First-principles data

* AlN2Sc [Pmn21]: MACE-MPA-0+D3(BJ) (machine-learned potential) atomic volume 11.7 Å^3/atom
* C3Si7 [Imm2]: PET-OMAD-S (machine-learned potential) atomic volume 13.5 Å^3/atom
* ThCr2Si2-type Ba122: MACE-MPA-0 (machine-learned potential) atomic volume 19.6 Å^3/atom; vs experiment: volume = 20.43 Å³/atom (293 K, diffraction)
* Mo2S7SeW2 [Pm]: PET-OMAD-S+D3(BJ) (machine-learned potential) atomic volume 16.6 Å^3/atom
* AlGa3N3P [Cm]: DFT (r2SCAN) atomic volume 13.1 Å^3/atom
* HZO [Pmmn]: DFT (r2SCAN) atomic volume 11.1 Å^3/atom
* B1 potassium fluoride: DFT-PBEsol atomic volume 18.5 Å^3/atom; vs experiment: volume = 19.11 Å³/atom (diffraction)
* YB6 [Pm-3m]: DFT (r2SCAN) atomic volume 9.8 Å^3/atom
* Bi2Sb4Te5Se [P3m1]: PBE+D3(BJ) atomic volume 31.2 Å^3/atom
* fcc lithium: MACE-MPA-0 (machine-learned potential) atomic volume 20.0 Å^3/atom; vs experiment: volume = 21.35 Å³/atom (diffraction)
* Cd4S2SeTe [Pm]: PET-OMat-S (machine-learned potential) atomic volume 29.4 Å^3/atom
* Mg6S2Se3Te [Pm]: DFT (r2SCAN) atomic volume 26.0 Å^3/atom
* Hf3Ti [Imm2]: DFT-PBEsol atomic volume 20.4 Å^3/atom
* wurtzite-derived magnesium germanium nitride: DFT-PBE atomic volume 12.1 Å^3/atom
* Cl2HfN2Ti [P21/m]: PBE+D3(BJ) atomic volume 17.9 Å^3/atom
* BaClSb [Cc]: DFT-PBE atomic volume 38.2 Å^3/atom
* Ga3O6Ti [R3]: MACE-MPA-0 (machine-learned potential) atomic volume 10.3 Å^3/atom
* FeNi [Cccm]: DFT-PBE atomic volume 11.3 Å^3/atom; vs experiment: FeNi (P4/mmm): volume = 11.49 Å³/atom (diffraction)
* MgN6Si3Zn2 [Cm]: PET-OMAD-S+D3(BJ) (machine-learned potential) atomic volume 10.4 Å^3/atom
* niccolite (nickel arsenide): vdW-DF-C09 atomic volume 14.2 Å^3/atom; vs experiment: volume = 14.07 Å³/atom (diffraction)
* Co2FeNiPd4 [Pm]: EAM (force field) atomic volume 13.2 Å^3/atom
* HfO8Ti2Zr [I-4]: PET-OMAD-S (machine-learned potential) atomic volume 10.5 Å^3/atom
* GeLi4O6Si [Cm]: PW91 atomic volume 10.7 Å^3/atom
* CoNiPt2 [Pmmm]: DFT-PBEsol atomic volume 12.9 Å^3/atom
* chromium vanadate-III: DFT-PBE atomic volume 11.8 Å^3/atom; vs experiment: volume = 11.38 Å³/atom (diffraction)
* HgNbSnTa5 [Pmm2]: DFT-PBE atomic volume 18.7 Å^3/atom
* AlGa3O6 [R3]: MACE-MPA-0 (machine-learned potential) atomic volume 9.6 Å^3/atom
* Fe2CoNi [I4/mmm]: DFT-PBE atomic volume 11.4 Å^3/atom
* GeO4Si [P321]: DFT-PBEsol atomic volume 16.8 Å^3/atom
* rock-salt strontium selenide [Fm-3m]: PBEsol+D3(BJ) atomic volume 28.7 Å^3/atom; vs experiment: volume = 30.23 Å³/atom (diffraction)
* ZnSnTe3 [R3m]: MACE-MPA-0 (machine-learned potential) atomic volume 29.2 Å^3/atom
* B1 zinc oxide: DFT-PBEsol atomic volume 9.7 Å^3/atom; vs experiment: ZnO (P63mc): volume = 11.80 Å³/atom (diffraction)